In experiments on Ge2N2O (Cmc21), the volume is 13.68 Å³/atom (diffraction). HSE06 gives Ge₂N₂O (space group Cmc2₁, #36) an average volume per atom of 13.9 Å^3/atom.